crystal; space group; system; experiment; functional; remark; result
Cr4Ga; I4/m; -; -; PBEsol; without LO-TO splitting; highest-frequency Γ mode without LO–TO splitting 344 cm-1
Cs3Au2I; Immm; -; -; MACE-MPA-0+D3(BJ) (machine-learned potential); -; volume 48.9 A^3/atom
tetragonal K2SCl4; I4/mmm; -; -; LAK; -; volume 28.3 A^3/atom
tetragonal Pd3NiZn2; P4/mmm; -; -; r2SCAN; -; volume 13.6 A^3/atom
tetragonal In; I4/mmm; +1.6% [110] uniaxial strain, lateral dimensions fixed; unstrained In (face-centered tetragonal, I4/mmm): resistivity 8.37 μΩ cm (273 K); PBEsol; -; electrical resistivity at 300 K 8.0 μΩ-cm
monoclinic Mg8SeSTe6; Pm; -; -; r2SCAN; -; frequency of the lowest Γ-point optical mode (negative values denote imaginary frequencies) 43.41 cm-1
orthorhombic Mg2ZnO3; Immm; under 4 GPa; -; TASK; -; computed E_g^dir 5.744 eV
tetragonal CdSn3; I4/mmm; same cell size and shape as InSn3; -; rev-vdW-DF2; doubtful; "electronic DOS in a window of about ±0.2 eV centered on the Fermi energy 0.553 states/eV per atom; ⟨v_F⟩ 9.434 10⁵ m/s"
cubic diamond (C); -; shear strain of +3% between the [110] and [001] directions; unstrained C (diamond, Fd-3m): band gap 5.5 eV; DD-r2SCANH; -; computed band gap 5.46 eV
tetragonal ScZrN2; P4/mmm; -; -; LAK; -; volume 12.0 A^3/atom
orthorhombic Si2Ge3C; Imm2; -; -; SCAN; -; electronic DOS in a window of about ±0.2 eV centered on the Fermi energy 0.027 states/eV per atom
Cd5Se4Te; R3m; -; CdSe0.8Te0.2 (alloy, P63mc): band gap 1.56 eV (film, optical absorption); vdW-DF-cx; doubtful: the gap is so narrow that the bands may be crossed or inverted; computed band gap 0.05 eV
orthorhombic SrAgAsO4; Cmcm; -; -; PBEsol; -; electron effective mass m* 0.36 m0
monoclinic MgBe2ZnSe2S2; P2; -; -; PBEsol; -; static ε_r 8.5
trigonal Cd6SeTe5; P3m1; -; -; Stillinger-Weber (force field); -; volume 32.9 A^3/atom
In3AlP2As2; Amm2; +0.5% uniaxial strain along [001]; -; PET-OMAD-S (machine-learned potential); -; frequency of the lowest Γ-point optical mode (negative values denote imaginary frequencies) 43.26 cm-1
monoclinic Sn2Pt2S7Te; Cm; shear strain of +5.4% between the [001] and [010] directions; -; r2SCAN+SOC; -; computed E_g^dir 0.903 eV
rhombohedral Cs3PS3; R3m; +1.5% [1-100] uniaxial strain, lateral dimensions fixed; -; r2SCAN; -; "frequency of the lowest Γ-point optical mode (negative values denote imaginary frequencies) 38.16 cm-1; mean electronic dielectric constant ε_∞ 3.644; long-wavelength index of refraction (isotropic average) 1.909"
monoclinic InNiO2; C2/m; -; -; HSE06; -; net magnetization 0.26 μB per atom
BaAs; P-6m2; on the lattice of BaSb; -; B3LYP; -; computed E_g^dir 1.627 eV
tetragonal LaCo2Ge2; I4/mmm; -; -; WC; -; electronic DOS in a window of about ±0.2 eV centered on the Fermi energy 0.903 states/eV per atom
monoclinic Sr4GeTeI2; P2/m; uniaxial [100] strain of +3%; -; r2SCAN; -; "longest center-to-vertex distance in the I coordination polyhedron 3.883 Å; mean transverse strain ε_trans -0.699 %"
orthorhombic Y5SbP4; Immm; shear strain of +6.75% between the [010] and [001] directions; -; r2SCAN; -; "electronic DOS in a window of about ±0.2 eV centered on the Fermi energy 0.103 states/eV per atom; strain energy 15.03 meV atom⁻¹; shearing stress (τ) 2.914 GPa"
D019 Ni3Sn; -; -; -; LDA+SOC; -; electronic DOS in a window of about ±0.2 eV centered on the Fermi energy 0.584 states/eV per atom